| compound | space group | system | theory | remark | result | measured |
|---|---|---|---|---|---|---|
| sodium ruthenium oxide Na₆Ru₃O₁₀ | No. 1 | - | r2SCAN | - | E_compound − E_competing phases 20 meV atom⁻¹ | - |
| ReO3-type scandium(III) fluoride | - | - | PBE | - | volume per atom 16.8 Å3/atom | volume = 16.15 Å³/atom (300 K, diffraction) |
| MgBeF4 | Cmcm | - | r²SCAN0 | - | calculated Eg (direct) 11.18 eV; ρ 2.73 g/cm³; E_compound − E_competing phases 52 meV atom⁻¹ | - |
| MnPd2Zn | I4/mmm | - | r2SCAN | - | formation energy from the elements -0.57 eV atom⁻¹ | - |
| cesium lead antimonide CsPbSb | No. 44 | - | HSE06 | - | calculated Eg (direct) 1.09 eV | - |
| europium oxide chloride (EuOCl) | No. 129 | - | r²SCAN+rVV10 | - | formation energy from the elements -2.52 eV atom⁻¹ | - |
| RbNaZn2P2 | P-3m1 | gap: HSE06, wavelength: 589, thickness: 500 | r²SCAN with independent particles and HSE06's gap, at long wavelengths | - | long-wavelength refractive index (IPA) 2.70; zero-frequency birefringence at the independent-particle level 0.572 | - |
| silver copper chloride AgCu₃Cl₄ | No. 12 | - | r2SCAN | - | formation energy from the elements -0.54 eV atom⁻¹ | - |
| rubidium gold tin oxide Rb₃AuSn₂O₃ | No. 164 | - | vdW-DF3-opt2 | - | magnetization M 0.00 μB per atom | - |
| TbB₂C₂ | No. 127 | - | PBE | 4f moments left out | magnetization M 0.00 μB per atom | - |
| rubidium potassium chloride Rb₂K₇Cl₁₁ | No. 10 | - | r²SCAN+rVV10 | - | ρ 2.10 g/cm³; E_coh 3.17 eV atom⁻¹ | - |
| scandium manganese carbide Sc₃MnC₄ | No. 71 | - | r2SCAN | - | maximum local magnetic moment 2.56 μ_B; μ_0M_s 0.00 T; absolute value of the spin polarization at EF 0.0 %; ferromagnetic stabilization energy relative to the lowest competing magnetic order -43 meV per magnetic atom | - |
| RuOF₃ | No. 36 | - | r²SCAN+rVV10 | - | volume per atom 14.2 Å3/atom | - |
| magnesium aluminium hydride (MgAl₂H₈) | No. 3 | - | vdW-DF-cx | - | magnetization M 0.00 μB per atom | - |
| ULu₂Ba₂RaO₉ | No. 194 | - | r2SCAN | - | volume per atom 16.7 Å3/atom | - |
| Mn-Ni compound MnNi | No. 62 | - | r2SCAN | - | magnetization M 0.00 μB per atom | - |